| Crystal | Space group | Functional | Volume [Å³/atom] | expt. |
|---|---|---|---|---|
| Ag2Al3 | P-3m1 | DFT (r2SCAN) | 17.7 | - |
| Hf$_{2}$TiZrO$_{8}$ | P$\bar{4}$2m, no. 111 | MACE-MPA-0 (machine-learned potential) | 11.0 | - |
| chalcopyrite ZnGeP$_{2}$ | - | PET-OMat-S (machine-learned potential) | 20.5 | volume = 20.05 Å³/atom (diffraction) |
| bcc V | - | DFT (r2SCAN) | 13.3 | volume = 13.89 Å³/atom (diffraction) |